MnScO3 (P21/c): calculated and measured properties

### Curie-Weiss temperature
| source | value | notes |
|---|---|---|
| experiment | -100 K | roughly, from the magnetic susceptibility |
| r²SCAN+U | 53 K | calculated |